Computed values

According to revPBE, AlH3 (No. 167) (under 3 GPa pressure) has a calculated bandgap energy of 2.87 eV. Experimentally, AlH3 (R-3c) at ambient pressure has an optical gap of 3.72 eV (powder, UV-vis diffuse reflectance absorption edge). At the HSE06 hybrid DFT level, K2HI (No. 123) shows a calculated bandgap energy of 3.88 eV. According to HSE06@PBE, Ga2AlP2N (No. 119) has a calculated bandgap energy of 1.47 eV. According to DFT (PBE), BaCu2Se2 (No. 139) (-1% isotropic strain within the (001) plane) has a calculated bandgap energy of 0.47 eV. Experiment gives BaCu2Se2 (Pnma) an optical gap of 1.8 eV (roughly, at room temperature, by optical transmission and diffuse reflectance, on a polycrystal).